{"compound": "tetragonal SrPbNb2O6", "space_group": "I-42m, #121", "method": "MACE-MPA-0 (machine-learned potential)", "frequency of the lowest Γ-point optical mode (negative values denote imaginary frequencies) [cm-1]": -43.50}
{"compound": "w-boron nitride", "system": "-2.4% uniaxial strain parallel to [1-100]", "method": "PET-OMAD-S (machine-learned potential)", "E_strain [meV/atom]": 9.394, "axial stress under uniaxial loading (tensile positive) [GPa]": -21.61}
{"compound": "B1 barium oxide", "method": "GGA-PBE", "ρ [g/cm^3]": 5.886, "average nearest-neighbor distance [Å]": 2.786, "length of lattice vector a [Å]": 5.572, "average distance from the O site to its 6 nearest neighbors [Å]": 2.786, "expt.": "density 5.992 g/cm³ (rock salt, 298 K, X-ray density), a = 5.52 Å"}
{"compound": "orthorhombic InGaNSb", "space_group": "Pmm2, #25", "method": "MACE-MPA-0 (machine-learned potential)", "remark": "doubtful: it relaxed to a cell whose proportions differ from the given one's by over 8%", "frequency of the lowest Γ-point optical mode (negative values denote imaginary frequencies) [cm-1]": 68.74}
{"compound": "IrPtAl2", "space_group": "P4/mmm", "system": "+3% biaxial strain in the (001) plane", "method": "revTPSS", "remark": "doubtful", "mean Fermi velocity ⟨vF⟩ [10⁵ m/s]": 7.139}
{"compound": "cubic zirconium trialuminide", "method": "GGA-PBE", "V/N [Å³ per atom]": 17.3, "expt.": "ZrAl3 (I4/mmm): volume 17.26 Å³/atom (diffraction)"}
{"compound": "LaYO3", "space_group": "P3m1", "method": "GGA-PBE", "elastic tensor component C33 [GPa]": 141.1, "elastic tensor component C44 [GPa]": 62.35, "VRH Poisson's ratio": 0.383, "longitudinal sound speed in the polycrystalline material [km/s]": 5.183, "polycrystalline transverse sound velocity [km/s]": 2.261, "Debye temperature from elastic wave velocities [K]": 306.7}
{"compound": "orthorhombic HfCrNbN3", "space_group": "Imm2, #44", "system": "at 16 GPa", "method": "GGA-PBEsol", "electronic DOS in a window of about ±0.2 eV centered on the Fermi energy [states/eV per atom]": 0.409, "near-EF spin polarization [%]": -0.45, "largest local magnetic moment (spin contribution) [μ_B]": 2.006}
{"compound": "monoclinic NiVAsO6", "space_group": "Cc, #9", "method": "GGA-PBE", "total magnetic moment per atom [μB per atom]": 0.22}
{"compound": "GeSi3", "space_group": "P-4m2", "method": "HSE", "computed band gap [eV]": 0.95}
{"compound": "HfVSe2Te2", "system": "sheet", "method": "r²SCAN", "average nearest-neighbor distance [Å]": 2.641, "thickness between the outermost atoms [Å]": 3.367, "length of lattice vector a [Å]": 3.714, "lattice parameter b [Å]": 6.431, "average distance from the V site to its 6 nearest neighbors [Å]": 2.671}
{"compound": "Sn2Ge2Se5S3", "system": "sheet, -1.2% biaxial strain in its plane", "method": "GGA-PBE", "remark": "doubtful", "electron affinity χ [eV]": 5.34}
{"compound": "cubic PtCuIr", "space_group": "F-43m, #216", "method": "PET-OMat-S (machine-learned potential)", "frequency of the lowest Γ-point optical mode (negative values denote imaginary frequencies) [cm-1]": 102.6}
{"compound": "rhombohedral Cd2AlIn3O8", "space_group": "R-3m, #166", "method": "GGA-PBE", "V/N [Å³ per atom]": 13.5}
{"compound": "CsPbBr2Cl", "space_group": "P4/mmm", "system": "+0.8% biaxial strain in the (100) plane", "method": "SevenNet-0+D3(BJ) (machine-learned potential)", "V/N [Å³ per atom]": 40.5}
{"compound": "rhombohedral InAlO3", "space_group": "R3c, #161", "method": "PET-OMat-S (machine-learned potential)", "V/N [Å³ per atom]": 10.5}
{"compound": "tetragonal CeMo2CSi2", "space_group": "P4/mmm, #123", "system": "under biaxial strain of +1% in the (110) plane", "method": "GGA-PBE", "remark": "doubtful", "electronic DOS in a window of about ±0.2 eV centered on the Fermi energy [states/eV per atom]": 0.826}
{"compound": "tetragonal Fe2CoPd", "space_group": "P4/mmm, #123", "method": "GGA-PBE", "length of lattice vector a [Å]": 2.743, "c-axis length [Å]": 6.749, "ρ [g/cm^3]": 9.062, "average nearest-neighbor distance [Å]": 2.516, "d_min(Fe–first shell) [Å]": 2.457, "longest Fe–neighbour distance in the first coordination sphere [Å]": 3.018}
{"compound": "iron(II) telluride (FeTe)", "system": "isolated sheet", "method": "GGA-PBEsol", "total magnetic moment per atom [μB per atom]": 1.17}
{"compound": "sinoite (disilicon dinitride oxide)", "system": "under biaxial strain of -4.5% in the (001) plane", "method": "r²SCAN", "computed smallest direct gap [eV]": 6.420}
{"compound": "W4Te3S5", "system": "sheet, +0.75% biaxial strain in its plane", "method": "GGA-PBEsol", "electronic DOS in a window of about ±0.2 eV centered on the Fermi energy [states/eV per atom]": 0.218, "E_strain [meV/atom]": 1.294, "mean normal membrane stress (tension positive) [N/m]": 1.055}
{"compound": "rock-salt germanium monosulfide", "space_group": "Fm-3m, #225", "method": "r²SCAN", "formation energy [eV per atom]": -0.15, "expt.": "GeS (orthorhombic, Pnma): formation enthalpy -0.358 eV/atom"}
{"compound": "monoclinic Sr2HfRuO6", "space_group": "C2/m, #12", "method": "r²SCAN", "formation energy [eV per atom]": -2.91}
{"compound": "Sc2InGaAl2N6", "space_group": "C2", "method": "DFT-LDA", "remark": "doubtful: it includes the strain energy of another functional's geometry", "formation energy [eV per atom]": -1.30}